At the r²SCANh level, PbHgP2Se6 (space group P21) shows a computed direct band gap of 2.41 eV and a volumetric mass density of 5.70 g/cc.
In experiments on WS2 (P63/mmc), the smallest direct gap is 1.97 eV (spectroscopic ellipsometry). At the HSE06 level, tungstenite (WS2) (space group #194) shows a computed direct band gap of 2.28 eV.
At the HSE06 level, CsLiBr2 (space group I-42d) shows a computed direct band gap of 5.34 eV.
According to HSE06, F2 Hg1 (space group #136) has a computed direct band gap of 2.91 eV.
According to HSE06, Be1 Li6 O4 (space group #50) has a computed direct band gap of 7.20 eV.
At the HSE06 level, Br4 Hg2 O5 Sb4 (space group #14) shows a computed direct band gap of 3.24 eV.
Measurements on BeO (wurtzite, P63mc) find a band gap of 10.6 eV. At the HSE06 level, BeO (space group Pnnm) shows a computed direct band gap of 9.41 eV.
According to r²SCANh, Ca3 K1 N4 Nb1 (space group #88) has a computed direct band gap of 2.89 eV and a volumetric mass density of 3.12 g/cc.
According to HSE06, TaO2I (space group Cmcm) has a computed direct band gap of 1.88 eV.
According to HSE06, Ge3 S7 Se5 Zn6 (space group #1) has a computed direct band gap of 2.49 eV.
At the HSE06 level, VSbO4 (space group C2/c) shows a computed direct band gap of 3.23 eV.
At the HSE06 level, Cd1 K6 O4 (space group #186) shows a computed direct band gap of 3.03 eV.
According to HSE06, As1 Bi1 S2 Te1 (space group #160) has a computed direct band gap of 0.99 eV.
According to HSE06, Cd2SnSe4 (space group I-4) has a computed direct band gap of 1.66 eV.
At the HSE06 level, Sr4N2HBr (space group R-3m) shows a computed direct band gap of 2.94 eV, a volumetric mass density of 4.31 g/cc and an E_compound − E_competing phases of 4 meV atom⁻¹.
At the HSE06 level, n = 2 Ruddlesden–Popper Sr3Ti2O7 shows a computed direct band gap of 3.74 eV.